Computed values

[DFT (PBE)] IrCoSi4 (P4/mmm), (101)-oriented surface, 9.6 Å film (remark: doubtful: the cell's symmetry or starting geometry may have kept it from a lower structure): E_vac − EF = 5.01 eV
[HSE06@PBE] BeZnSe2 (I-42d), (110) surface, 7.8 Å film: calculated minimum direct energy gap = 3.589 eV
[HSE06@PBE] α-cristobalite silicon dioxide (P43212), (001)-oriented surface, 7.0 Å film: calculated minimum direct energy gap = 5.550 eV [measured: bulk SiO2 (P42/mnm): optical gap 8.75 eV (single crystal, 290 K, optical absorption threshold)]
[PET-OMAD-S (machine-learned potential)] YScAl2Ga2N6 (Pmm2) (remark: doubtful: the cell and its end members may not have kept one structure): mixing energy relative to YSc3Ga2N6 and YAl3Ga2N6 in the Pmm2 structure = 1.382 meV/atom
[HSE06@PBE] 3R-molybdenum(IV) selenide, two-dimensional (2D) nanosheet, 1 layer: calculated minimum direct energy gap = 1.946 eV [measured: bulk MoSe2 (2H, P63/mmc): smallest direct gap 1.6 eV]
[DFT (PBEsol)] ScInN2 (R-3m), Mg substituting for In, under -2% of biaxial strain in the (0001) plane ({111} on the underlying cubic axes), 1 in 7: calculated largest gap near EF = 1.740 eV, calculated HOMO-LUMO gap = 0.000 eV
[PBE+rVV10L] Si2CGe (R3m), (11-20)-oriented surface, 10.0 Å film: E_vac − EF = 4.47 eV
[DFT (PBEsol)] bcc chromium metal, (001)-oriented surface, 9.8 Å film (remark: doubtful): E_vac − EF = 3.77 eV [measured: Cr (Im-3m): work function 4.51 eV (mean of literature values)]
[SevenNet-l3i5 (machine-learned potential)] SrMg2FeH8 (P-3m1), Bi_Mg, 1 in 6: substitutional energy = 2.26 eV
[WC] 2H-tantalum(IV) sulfide (P63/mmc), two-dimensional (2D) nanosheet, 1 layer: near-Fermi-level density of states (DOS, window half-width ≈ 0.2 eV) = 0.727 states/eV per atom
[PBE+D3(BJ)] Sn4S5Se3 (Cm), S_Se[0] (site 2 of 2), 24-atom cell, from the pure elements: ΔEf = -0.24 eV
[rev-vdW-DF2] TiGeSi (Fdd2), (010)-oriented surface, 10.8 Å film: near-Fermi-level density of states (DOS, window half-width ≈ 0.2 eV) = 0.665 states/eV per atom
[rev-vdW-DF2] osbornite (titanium mononitride), (001)-oriented surface, 6.4 Å film: near-Fermi-level density of states (DOS, window half-width ≈ 0.2 eV) = 0.410 states/eV per atom
[PBE0@PBE] SnGeO4 (P-421m), (100)-oriented surface, 4.6 Å film: CBM depth below vacuum = 5.17 eV
[PBE+D3(BJ)] TaMoSe4 (P-6m2), Va_Ta[0], 24-atom cell: avg. 1NN radial relaxation around the defect (+ outward, − inward) = -0.006 angstrom, largest displacement magnitude among host-lattice atoms = 0.096 angstrom
[revPBE] Fe4Ni3PdB8 (Cm): calculated electronic band gap = 0.00 eV
[DFT (PBEsol)] Hf2Ti4C3N3 (P1), Si_C (site 3 of 3), 1 in 6: near-Fermi-level density of states (DOS, window half-width ≈ 0.4 eV) = 0.320 states/eV per atom
[SevenNet-l3i5 (machine-learned potential)] alpha-strontium disilicide, As_Si, 1 in 16: substitutional energy = -0.54 eV
[PBEsol+U] ilmenite nickel titanium oxide, (0001)-oriented surface, 9.2 Å film: CBM depth below vacuum = 3.06 eV
[r2SCAN meta-GGA] AgCuAl2 (P4mm), (110) surface, 9.9 Å film (remark: doubtful: it includes the strain energy of another functional's geometry): E_surf = 1.14 J m⁻²
[DFT (PBEsol)] aluminum orthophosphate (I-4), (100)-oriented surface, 5.1 Å film: mean nearest-neighbor separation = 1.587 angstrom, extent of the slab's atomic coordinates along the surface normal = 2.483 angstrom, shortest nearest-neighbor distance = 1.533 angstrom
[DFT (PBEsol)] FeAlF5 (Immm), (100)-oriented surface, 9.0 Å film: E_surf = 0.70 J m⁻²
[DFT (PBEsol)] TaNb3P4 (C2) (remark: doubtful): shear modulus (VRH average) = 109.7 GPa, Young's modulus (Voigt–Reuss–Hill average) = 279.6 GPa, ν_VRH = 0.274, longitudinal wave speed cL in a polycrystal = 6.724 km s⁻¹, polycrystalline shear wave velocity = 3.751 km s⁻¹, Debye temperature from elastic constants = 498.3 K
[DFT (PBEsol)] ullmannite nickel antimonide sulfide, (001)-oriented surface, 11.7 Å film: mean nearest-neighbor separation = 2.352 angstrom, extent of the slab's atomic coordinates along the surface normal = 10.40 angstrom, shortest nearest-neighbor distance = 2.247 angstrom
[HSE06@PBE] BaSrPI (R3m): calculated minimum direct energy gap = 2.138 eV
[SevenNet-0 (machine-learned potential)] Hg2Zn3SeTe4 (Imm2): K0 = 40 GPa
[PET-MAD-S 1.6 (machine-learned potential)] caesium hexafluorosilicate (Fm-3m), (110)-oriented surface, 9.4 Å film: E_surf = 0.21 J m⁻²
[MACE-MPA-0 (machine-learned potential)] Al3As2Sb (Imm2): heat of formation = -0.36 eV per atom
[DFT (PBE)] ZnSnP2 (P-4m2), neutral Zn-on-Sn antisite, 32-atom cell, from the pure elements: ΔEf = 1.03 eV
[DFT (PBEsol)] ZrSiC2 (P63mc), (10-10)-oriented surface, 11.4 Å film: E_surf = 1.15 J m⁻²
[HSE06 hybrid DFT] rock-salt calcium monotelluride (Fm-3m), (110)-oriented surface, 6.7 Å film: CBM depth below vacuum = 2.67 eV [measured: CaTe (Fm-3m): electron affinity 3.53 eV (temperature dependence of conductivity and thermionic emission)]
[PBEsol0] AlBN2, slab model of the (11-20) surface, about 8 Å thick ({110} on the underlying cubic axes), with Sc for the outermost Al: calculated minimum direct energy gap = 3.300 eV